Calculated properties

Q: What does DFT (r2SCAN) give for half-Heusler LiAlSi?
A: The volume per atom is 17.3 Å³ per atom.
When it is measured, the volume is 17.38 Å³/atom (diffraction).

Q: What does DFT (r2SCAN) give for Cr3SnS8 in R-3m?
A: The K0 is 44 GPa.

Q: What does DFT (r2SCAN) give for Nb4AuGeC2 in P-6m2?
A: The imaginary part of the dielectric constant due to interband transitions at 3 eV is 19 and the imaginary part of the dielectric constant due to interband transitions at 5 eV is 11.

Task: estimate the DFT (r2SCAN) result for Zr2Ti4In3N3 in C2/c.
Answer: formation energy from the elements -1.20 eV per atom

Q: What does DFT (r2SCAN) give for Ta2FeCo9 in P4/mmm?
A: The magnitude of the spin contribution to the tantalum magnetic moment in the presence of SOC is 0.26 μ_B, the magnitude of the spin contribution to the iron magnetic moment in the presence of SOC is 3.01 μ_B and the total spin magnetization with SOC is 12.42 μB per formula unit.

Task: estimate the DFT (r2SCAN) result for Hf3MnIr2 in P4/mmm.
Answer: net spin moment 0.00 μ_B/atom

Q: What does DFT (r2SCAN) give for Re4Al11 in P-1?
A: The ε1 at 633 nm is 22 and the imaginary permittivity ε″ at 633 nm is 10.

Q: What does r²SCAN+U give for Cs2KVOF5 in I4mm?
A: The conduction-band effective mass is 11.00 mₑ.

Q: What does hybrid DFT (HSE06) give for Cs2RbK2ReO6 in C2/m?
A: The calculated E_gap is 3.59 eV.

Q: What does r²SCAN+rVV10 give for Ba5Bi3O in I4/mcm?
A: The mean net atomic charge of Ba from Bader analysis is 1.28 e, the mean net atomic charge of Bi from Bader analysis is -1.66 e and the mean net atomic charge of O from Bader analysis is -1.45 e.

Q: What does DFT (r2SCAN) give for the 193Ir Mössbauer effect in AgIr2F11 in I4/mcm?
A: The chemical isomer shift of Ir relative to iridium metal is -0.65 mm/s.

Q: What does DFT (r2SCAN) give for NiPt3Ge4 in Pm?
A: The L* (CIELAB colour) is 78, the a* is -2, the CIELAB yellow-blue coordinate b* is 2 and the C* value in CIELAB color space is 3.

Q: What does r²SCAN shifted to the HSE06 gap give for K2NaRhF6 in Fm-3m?
A: The long-wavelength refractive index is 1.51, the high-frequency dielectric constant is 2.27, the real part of the complex refractive index at 589 nm is 1.52, the Abbe number Vd is 66, the photon energy hν at the 1 per micron onset of direct absorption is 4.82 eV and the calculated absorption onset relative to the band gap is 0.28 eV.

Q: What does r²SCAN+rVV10 give for Ca2BiSb in R3m?
A: The worst-axis ρ0λ is 518 ×10⁻¹⁶ Ω m².

Q: What does r²SCAN+rVV10 give for C11H16Cu3N6OS3 in P-1?
A: The N 2p orbital occupancy per atom is 3.5, the nitrogen 2p band centre (filled states only, valence band top at zero) is -5.63 eV, the H 1s orbital occupancy per atom is 0.6, the hydrogen 1s band centre (filled states only, valence band top at zero) is -6.39 eV, the S 3p orbital occupancy per atom is 4.3 and the sulfur 3p band centre (filled states only, valence band top at zero) is -3.89 eV.

Task: estimate the DFT (r2SCAN) result for Y3Ru2Au in P4/mmm.
Answer: reflectance (λ = 450 nm) 43 %, reflectance (λ = 550 nm) 49 %, reflectance (λ = 633 nm) 50 % and reflectance (λ = 650 nm) 52 %

Q: What does r²SCAN+rVV10 give for CaLa4P5 in Immm?
A: The K0 is 71 GPa.

Task: estimate the DFT (r2SCAN) result for LaYSc3 in C2/m.
Answer: shortest Sc–Sc distance 3.17 Å, minimum La–Sc interatomic distance 3.19 Å and minimum Y–Sc interatomic distance 3.21 Å

Q: What does DFT (r2SCAN) give for Ba2Co2Ge2N in P-1?
A: The unscreened plasma frequency is 1.89 eV, the rms band velocity at the Fermi level is 2.81 ×10⁵ m/s, the bulk resistivity × electron mean free path is 42.0 ×10⁻¹⁶ Ω m², the ħω_p,min is 1.14 eV, the maximum plasma frequency is 2.33 eV and the product of resistivity and electron mean free path along the most favourable axis is 29.5 ×10⁻¹⁶ Ω m².

Task: estimate the r²SCAN+rVV10 shifted to the HSE06 gap result for HoPSe2S2 in P-1 (remark: 4f levels left out).
Answer: calculated absorption onset relative to the band gap 0.36 eV, photon energy hν at the 10 per micron onset of direct absorption 3.66 eV, 589 nm absorption coefficient due to k-conserving transitions 0.00 per μm and ideal PCE at 0.5 μm absorber thickness (direct transitions only) 5.2 %

Task: estimate the r²SCAN+SOC result for BiCrGeO6 in P4_2nm.
Answer: orbital moment per Cr atom (M ∥ c) -0.029 μ_B and m_orb(Cr) for M ∥ a -0.030 μ_B

Task: estimate the DFT (r2SCAN) result for Ca3Co4Sn4 in I-43m.
Answer: magnitude of the spin contribution to the cobalt magnetic moment in the presence of SOC 1.18 μ_B

Q: What does r²SCAN+U+rVV10 give for Tl2MoBr6 in I4/m?
A: The K/G is 3.08, the longitudinal elastic wave velocity (vl) is 2.29 km/s, the vt is 1.09 km/s, the average acoustic velocity is 1.23 km/s, the Debye temp. is 117 K and the minimum lattice thermal conductivity is 0.26 W/(m·K).

Task: estimate the DFT (r2SCAN) result for Lu2Cu(SO4)2(TeO3)2 in P-1.
Answer: C11 139 GPa, C12 32.0 GPa, C13 36.3 GPa, C22 76.3 GPa, C23 31.2 GPa and C33 63.2 GPa